1. ZrTe (P-6m2), (11-20) surface, 7.6 Å film: DFT-PBEsol ionization energy 3.87 eV
2. SnS(0 1 0) slab (Pnma, orthorhombic), film thickness 6.0 Å: HSE06@PBE ionization energy 5.21 eV [expt.: SnS (Pnma): ionisation energy = 4.71 eV (single crystal, 300 K, XPS)]
3. 4H-SiC(10-10) slab (P63mc, hexagonal), 5.3-Å-thick slab passivated with hydrogen: DFT-r2SCAN ionization energy 5.31 eV
4. BiSbSe3 (R3m, rhombohedral), 2D form, N = 2 layers: DFT (LDA) ionization energy 5.41 eV
5. WS2 (P63/mmc, hexagonal), 2D form, N = 3 layers: r2SCAN+rVV10 ionization energy 5.32 eV [expt.: WS2 (R3m): ionisation energy = 5.74 eV (film, 1 layer)]
6. In3AlGa2P3As3(0 1 0) slab (Cm, monoclinic), film thickness 6.1 Å: HSE06@PBE ionization energy 5.58 eV
7. Ga2O3, (100) film, about 12 Å thick, with In for the outermost Ga: DFT-HSE06 ionization energy 7.78 eV
8. GaAs(1 1 0) slab, film thickness 12.2 Å: PBE0@PBE ionization energy 5.62 eV [expt.: ionisation energy = 5.5 eV (zinc blende, single crystal, (110) face, cleaved in UHV)]